Within r2SCAN meta-GGA, LiMn₆Si₆ [P6/mmm] is found to have a largest atom-resolved magnetic moment of 2.34 μB, a μ0M of 0.93 T, an abs(P(EF)) of 30 % and an energy change from FM to the most stable non-FM ordering of 31 meV per magnetic atom.
Gd₂IrTe [Cmcm] was studied in r2SCAN+rVV10 (remark: the magnetic order is undecided), where its largest atom-resolved magnetic moment equals 7.14 μB, its μ0M equals 1.65 T, its abs(P(EF)) equals 46 % and its energy change from FM to the most stable non-FM ordering equals 2 meV per magnetic atom.
Ti₂Ta₃W₂N₈ [P6̄m2] was studied in r2SCAN meta-GGA, where its largest atom-resolved magnetic moment equals 0.66 μB, its μ0M equals 0.00 T, its abs(P(EF)) equals 0.00 % and its energy change from FM to the most stable non-FM ordering equals -26.4 meV per magnetic atom.
YCo₄Al [Cmmm] was studied in r2SCAN meta-GGA, where its largest atom-resolved magnetic moment equals 1.85 μB, its μ0M equals 0.00 T, its abs(P(EF)) equals 0.00 % and its energy change from FM to the most stable non-FM ordering equals -26 meV per magnetic atom. As measured, YCo4Al (alloy, P6/mmm) has an ordered moment of 1 μB (for Co, 2 K, powder neutron diffraction). As measured, YCo4Al (alloy, P6/mmm) has a saturation moment per atom of 0.7 μB (4 K, magnetisation to 9 T).
CePt₈ [R3̄m] was studied in r2SCAN meta-GGA (remark: the magnetic order is undecided), where its largest atom-resolved magnetic moment equals 0.84 μB, its μ0M equals 0.00 T, its abs(P(EF)) equals 0.00 % and its energy change from FM to the most stable non-FM ordering equals -1 meV per magnetic atom.
Within HSE06 hybrid DFT, GdLuGaAlO₆ [I4₁/a] (remark: the magnetic order is undecided) is found to have a largest atom-resolved magnetic moment of 6.89 μB, a μ0M of 0.00 T and an energy change from FM to the most stable non-FM ordering of 0.0 meV per magnetic atom.
ordered Hf₀.₅Ti₀.₅Pb [I4/mmm] was studied in r2SCAN meta-GGA (remark: the magnetic order is undecided), where its largest atom-resolved magnetic moment equals 0.51 μB, its μ0M equals 0.03 T, its abs(P(EF)) equals 22 % and its energy change from FM to the most stable non-FM ordering equals 1 meV per magnetic atom.
Within r2SCAN+rVV10, Sr9B8O7N12 [Pm] is found to have a largest atom-resolved magnetic moment of 0.28 μB, a μ0M of 0.00 T and an energy change from FM to the most stable non-FM ordering of -63 meV per magnetic atom.